Computed values

formula; space group; functional; volume [Å^3/atom]; lab value
chalcopyrite silver gallium telluride; -; r²SCAN+rVV10; 30.2; volume = 29.51 Å³/atom (diffraction)
rhombohedral Lu₄Ba₃O₉; R3; r²SCAN; 16.3; volume = 16.24 Å³/atom (diffraction)
Rh3Sn2; P-3m1; r²SCAN; 17.8; -
triclinic Tl₂GeSe₃; P1̄; r²SCAN+rVV10; 29.1; -
orthorhombic MoUO₅; Pcca; r²SCAN+U; 14.0; volume = 13.80 Å³/atom (293 K, diffraction)
hexagonal InLuEr; P6₃/mmc; r²SCAN; 26.5; -
YFeAl4; Pmma; r²SCAN; 17.1; -
CaNiZn; P-62m; r²SCAN; 18.0; -
fluorite-type purple gold; -; revTPSS; 18.1; volume = 18.00 Å³/atom (diffraction)
orthorhombic In₄Ba₅Te₄S₇; Imm2; r²SCAN+rVV10; 31.6; volume = 31.43 Å³/atom (293 K, diffraction)
Sc3Zn2Al; Cmmm; PBEsol; 18.3; -
hexagonal SnRh₃; P6₃/mmc; r²SCAN; 15.1; -
BaZnPF; P4/nmm; r²SCAN; 20.4; volume = 20.42 Å³/atom (293 K, diffraction)
rhombohedral ScAgS₂; R3m; r²SCAN; 20.9; -
spinel magnesium indium oxide; Fd3̄m; r²SCAN; 12.8; -
KO3; I4/mcm; r²SCAN+U; 16.4; volume = 16.64 Å³/atom (253 K, diffraction)